{"formula": "ZrGeO4", "sg": "P4/nbm", "case": "+2% biaxial strain in the (001) plane", "xc": "r2SCAN+D3(BJ)", "calculated electronic band gap [eV]": 3.84}
{"formula": "Cs2I6Po", "sg": "Fm-3m", "case": "+1.5% biaxial strain parallel to (110)", "observed": "unstrained Cs2I6Po (Fm-3m): volume = 45.52 Å³/atom (diffraction)", "xc": "optB88-vdW", "mean atomic volume [Å³ per atom]": 48.7}
{"formula": "strontium copper antimonide (SrCuSb)", "sg": "P4/nmm", "case": "using the SrCuBi cell parameters", "observed": "unstrained SrCuSb (P63/mmc): longitudinal speed of sound = 4.237 km/s (polycrystal, 295 K, ultrasonic pulse), transverse speed of sound = 2.5 km/s (polycrystal, 295 K, ultrasonic pulse), Debye temperature = 279 K (polycrystal, from elastic constants, from room-temperature ultrasonic sound velocities)", "xc": "PBEsol", "electronic DOS in a window of about ±0.2 eV centered on the Fermi energy [states/eV per atom]": 0.145, "Poisson's ratio from the Hill-averaged bulk and shear moduli": 0.236, "polycrystalline longitudinal elastic wave velocity v_l [km s⁻¹]": 3.445, "shear sound speed (polycrystalline) [km s⁻¹]": 2.024, "θ_D^el [K]": 224.5}
{"formula": "lanthanum yttrium oxide (LaYO3)", "sg": "R-3", "case": "pressurized to 6 GPa", "xc": "HSE06", "dilatation ΔV/V [%]": -4.542}
{"formula": "CCl2F2", "sg": "Fdd2", "case": "at 3 GPa", "xc": "HSE06+D3", "mean atomic volume [Å³ per atom]": 16.6}
{"formula": "CGeSiSn", "sg": "I2_12_12_1", "case": "+2% uniaxial deformation along [010]", "xc": "PBEsol", "remark": "doubtful", "harmonic mean of the directional hole effective masses [m0]": 0.467}
{"formula": "S2Se4SnTi2", "sg": "P3m1", "xc": "HSE06", "remark": "doubtful", "calculated electronic band gap [eV]": 0.38}
{"formula": "silver tantalum oxide (AgTaO3)", "sg": "Pm-3m", "case": "using the KTaO3 cell parameters", "xc": "r2SCAN", "bulk elastic modulus [GPa]": 203}
{"formula": "HoNi3B2", "sg": "P6/mmm", "xc": "PBEsol+SOC", "remark": "not the ground state", "maximum atom-resolved spin moment [μ_B]": 3.500, "maximum absolute local orbital moment [μ_B]": 4.119}
{"formula": "Hf-Ti-Co-In compound HfTiCoIn", "sg": "P4mm", "xc": "r2SCAN", "electronic DOS in a window of about ±0.2 eV centered on the Fermi energy [states/eV per atom]": 0.811, "mean Fermi speed [10⁵ m/s]": 2.612, "spin polarization near E_F [%]": 8.95, "maximum atom-resolved spin moment [μ_B]": 1.262}
{"formula": "gallium aluminum arsenide (GaAl2As3)", "sg": "P3m1", "xc": "PBEsol", "calculated lowest direct bandgap [eV]": 1.092}
{"formula": "B2Ce3N3Ni2", "sg": "I4/mmm", "case": "+0.5% biaxial strain parallel to (001)", "xc": "HSE06", "calculated electronic band gap [eV]": 0.00}
{"formula": "Ta-Co-Ru compound TaCoRu", "sg": "P6_3/mmc", "xc": "HISS", "remark": "without LO-TO splitting", "highest phonon wavenumber at q = 0 (without LO–TO splitting) [cm-1]": 298}
{"formula": "Bi2SbSe4", "sg": "Imma", "xc": "HSE06", "ΔH_f [eV per atom]": -0.23}
{"formula": "lutetium nickel tantalum oxide (LuNi2TaO6)", "sg": "R3", "xc": "CAM-B3LYP", "calculated lowest direct bandgap [eV]": 8.029, "Voigt–Reuss–Hill shear modulus [GPa]": 82.98, "VRH Young's modulus [GPa]": 216.2, "C11 [GPa]": 300.9, "C12 [GPa]": 141.2, "C13 [GPa]": 123.3}
{"formula": "silver aluminum titanium oxide (AgAlTiO4)", "sg": "I-4", "xc": "HSE06", "calculated electronic band gap [eV]": 2.67}
{"formula": "CdCl6RbSb", "sg": "P312", "case": "-1.2% biaxial strain parallel to (0001)", "xc": "PBEsol", "E_strained − E_unstrained [meV atom⁻¹]": 0.855, "mean in-plane stress σ_∥ (positive = tensile) [GPa]": -0.328}
{"formula": "Ba3In2As2P2", "sg": "Cm", "case": "+0.75% biaxial strain in the (001) plane", "xc": "r2SCAN", "mean atomic volume [Å³ per atom]": 31.4}
{"formula": "ordered MgSe0.125Te0.875", "sg": "Fmm2", "case": "(100) in-plane biaxial strain of +1.5%, no out-of-plane cell relaxation", "xc": "PET-OMat-S (machine-learned potential)", "E_strained − E_unstrained [meV atom⁻¹]": 3.688, "mean in-plane stress σ_∥ (positive = tensile) [GPa]": 1.131}
{"formula": "europium copper phosphide (EuCu4P3)", "sg": "P4/mmm", "xc": "PBEsol", "electronic DOS in a window of about ±0.2 eV centered on the Fermi energy [states/eV per atom]": 0.407, "spin polarization near E_F [%]": 39.09, "Voigt–Reuss–Hill shear modulus [GPa]": 60.07, "VRH Young's modulus [GPa]": 154.7, "C11 [GPa]": 214.2, "C12 [GPa]": 53.02}
{"formula": "C3Ge5Si4", "sg": "Pm", "case": "shear strain of +5.4% between the [001] and [010] directions", "xc": "LDA", "electronic DOS in a window of about ±0.4 eV centered on the Fermi energy [states/eV per atom]": 0.102}
{"formula": "titanium ruthenium nickel boride (Ti2Ru4Ni2B)", "sg": "I4/mmm", "xc": "BEEF-vdW", "calculated electronic band gap [eV]": 0.00}
{"formula": "hafnium vanadium molybdenum germanide (HfV3Mo2Ge4)", "sg": "Amm2", "xc": "PBEsol", "electronic DOS in a window of about ±0.2 eV centered on the Fermi energy [states/eV per atom]": 0.836}
{"formula": "Pd-Cu-Sn compound PdCuSn6", "sg": "P-1", "xc": "HSE06", "electronic DOS in a window of about ±0.2 eV centered on the Fermi energy [states/eV per atom]": 0.341}
{"formula": "titanite-type CaGe2O5", "sg": "C2/c", "xc": "PBEsol", "harmonic mean of the directional hole effective masses [m0]": 2.582, "median of the optical transition energies [eV]": 9.475}
{"formula": "Eu-Zn-In compound EuZnIn", "sg": "Imm2", "xc": "HSE06", "mean atomic volume [Å³ per atom]": 26.4}
{"formula": "CrFe3Te4", "sg": "P-43m", "xc": "MACE-MPA-0 (machine-learned potential)", "ΔH_f [eV per atom]": 0.13}
{"formula": "PbGeSeO6", "sg": "P312", "case": "-0.75% uniaxial strain along [0001]", "xc": "r2SCAN", "mean atomic volume [Å³ per atom]": 12.8}
{"formula": "ordered Mg0.25Zn0.75S0.75Te0.25", "sg": "P3m1", "case": "shear strain of +4.5% between the [0001] and [1-100] directions", "xc": "LDA", "electron band mass [m0]": 0.15}
{"formula": "ordered Zr1.5Ti1.5CN2", "sg": "Pmm2", "case": "+2.4% strain along [010], no Poisson relaxation", "xc": "OFR2", "electronic DOS in a window of about ±0.4 eV centered on the Fermi energy [states/eV per atom]": 0.356}
{"formula": "CuGaO2", "sg": "Pna21", "case": "-2.4% biaxial strain in the (010) plane", "observed": "unstrained CuGaO2 (Pna21): band gap = 1.47 eV (powder, diffuse reflectance absorption edge)", "xc": "PBEsol+D3(BJ)", "remark": "doubtful: the gap is so narrow that the bands may be crossed or inverted", "calculated electronic band gap [eV]": 0.12}
{"formula": "PbCdSSe", "sg": "P2/m", "xc": "PET-OMAD-S (machine-learned potential)", "Voigt–Reuss–Hill shear modulus [GPa]": 28.19, "VRH Young's modulus [GPa]": 73.29, "Poisson's ratio from the Hill-averaged bulk and shear moduli": 0.300, "polycrystalline longitudinal elastic wave velocity v_l [km s⁻¹]": 3.649, "shear sound speed (polycrystalline) [km s⁻¹]": 1.950, "θ_D^el [K]": 224.4}